DFT results

rhombohedral CsLiClBr [R3m, No. 160] by PET-OMat-S+D3(BJ) (machine-learned potential) -> lowest optical phonon at the zone centre (negative if imaginary) 51.55 cm⁻¹
orthorhombic WMo<sub>3</sub> [Cmmm, No. 65] by EAM (force field) -> volume 15.7 Å³ per atom
GeMoP2F4 [Amm2] by PBE+D3(BJ) (remark: doubtful) -> volume 19.7 Å³ per atom
monoclinic Ta<sub>7</sub>NbC<sub>2</sub>N<sub>2</sub> [Pm, No. 6], (010) plane strained biaxially by -3.6% by PBEsol -> volume 12.8 Å³ per atom
orthorhombic BaAg<sub>2</sub>ZrTe<sub>4</sub> [Cmm2, No. 35] by PET-OMAD-S (machine-learned potential) -> volume 33.0 Å³ per atom
PbGeO2 [Cm], at 0.5 GPa by HSE06@PBE -> calculated smallest direct gap 2.360 eV
pre-perovskite lead titanate [I4/m, No. 87], +2% [110] uniaxial strain, lateral dimensions fixed by optB88-vdW -> calculated smallest direct gap 2.421 eV
trigonal PtCoPd [P3m1, No. 156] by TPSS -> density of states within about 0.2 eV of the Fermi level 1.064 states/eV per atom, mean Fermi velocity 3.803 10⁵ m/s, spin polarisation near the Fermi level -65.87 %, largest spin moment on one atom 2.022 μB
orthorhombic Pd<sub>2</sub>Ge [Pnma, No. 62] by LDA -> calculated band gap 0.00 eV
TiCrAlC [P-3m1], +2% biaxial strain in the (0001) plane by PBE -> density of states within about 0.2 eV of the Fermi level 0.475 states/eV per atom, energy relative to the unstrained cell 10.15 meV/atom, mean in-plane stress, positive in tension 6.328 GPa
Pt<sub>2</sub>SSe<sub>3</sub>, ultrathin sheet by r²SCAN (remark: doubtful: it includes the strain energy of another functional's geometry) -> formation energy -0.43 eV per atom
2H-gallium arsenide by optB88-vdW (remark: doubtful) -> shear modulus (Hill average) 35.50 GPa, Young's modulus (Hill average) 88.24 GPa, elastic constant C11 113.4 GPa, elastic constant C12 40.52 GPa, elastic constant C13 19.79 GPa, elastic constant C33 128.0 GPa [experiment: GaAs (F-43m): shear modulus = 46.6 GPa, Young's modulus = 117 GPa]
trigonal Ga<sub>4</sub>TeSe<sub>3</sub> [P3m1, No. 156], +1% [0001] uniaxial strain, lateral dimensions fixed by PBE+D3(BJ) -> calculated band gap 0.49 eV
rhombohedral SnGeS<sub>2</sub> [R-3m, No. 166] by r²SCAN -> formation energy -0.27 eV per atom
trigonal GeBi<sub>3</sub>SbTe<sub>7</sub> [P3m1, No. 156] by HSE06@PBE -> calculated smallest direct gap 0.795 eV
Pb2HfTiO6 [Pmm2] by PBE -> volume 13.9 Å³ per atom
trigonal MgZn<sub>2</sub>S<sub>2</sub>Se [P3m1, No. 156] by r²SCAN+D3(BJ)-ATM -> calculated smallest direct gap 2.424 eV
rhombohedral Mg<sub>6</sub>CrNi<sub>3</sub>O<sub>12</sub> [R32, No. 155] by PBE+U -> net magnetic moment 0.09 μB per atom
CaF2 [Pnma] by LDA -> calculated smallest direct gap 7.115 eV [experiment: CaF2 (Fm-3m): smallest direct gap = 12.1 eV (far-UV reflectance)]
rhombohedral ScZnAlO<sub>4</sub> [R3m, No. 160] by PET-MAD-S 1.6 (machine-learned potential) -> volume 10.8 Å³ per atom
hexagonal HfZrNi<sub>6</sub> [P-6m2, No. 187], uniaxial strain ε = +2% along [11-20] by revPBE -> density of states within about 0.2 eV of the Fermi level 0.260 states/eV per atom
rhombohedral MgHgS<sub>2</sub> [R3m, No. 160] by PET-MAD-S 1.6 (machine-learned potential) -> bulk modulus 56 GPa
trigonal TaVC [P3m1, No. 156] by PET-OMat-S (machine-learned potential) -> formation energy -0.52 eV per atom
tetragonal Sr<sub>2</sub>ZrTiO<sub>6</sub> [P4mm, No. 99] by RPBE (remark: doubtful: it includes the strain energy of another functional's geometry) -> formation energy -2.95 eV per atom
tetragonal Sr<sub>2</sub>AuGaO<sub>4</sub> [P4/mmm, No. 123] by SevenNet-0 (machine-learned potential) -> bulk modulus 100 GPa
rhombohedral Nb<sub>3</sub>MoO<sub>6</sub> [R3, No. 146], (0001) plane strained biaxially by +0.5% by r²SCAN -> density of states within about 0.2 eV of the Fermi level 0.660 states/eV per atom, energy relative to the unstrained cell 0.523 meV/atom, mean in-plane stress, positive in tension 1.549 GPa
NiFe [P4/nmm] by PBE -> density of states within about 0.2 eV of the Fermi level 0.891 states/eV per atom, mean Fermi velocity 3.074 10⁵ m/s, spin polarisation near the Fermi level -54.43 %, largest spin moment on one atom 2.631 μB [experiment: NiFe (alloy, Fm-3m): ordered moment = 2.6 μB (for Fe, neutron diffuse scattering)]
monoclinic Y<sub>2</sub>GeSiO<sub>7</sub> [Cm, No. 8] by revPBE (remark: doubtful: it includes the strain energy of another functional's geometry) -> formation energy -2.72 eV per atom
orthorhombic CaPb<sub>5</sub>SnGeO<sub>2</sub> [Amm2, No. 38] by MACE-MPA-0 (machine-learned potential) -> formation energy -0.58 eV per atom
monoclinic Sr<sub>3</sub>Mg<sub>3</sub>N<sub>4</sub> [P2/m, No. 10] by PBEsol (remark: doubtful: it includes the strain energy of another functional's geometry) -> formation energy -0.63 eV per atom
wurtzite germanium carbide [P6<sub>3</sub>mc, No. 186] by PBE0 -> calculated smallest direct gap 4.522 eV
trigonal ZrWMo<sub>4</sub>N<sub>6</sub> [P3m1, No. 156], uniaxial strain ε = -2.4% along [1-100] by PET-MAD-S 1.6 (machine-learned potential) -> volume 10.2 Å³ per atom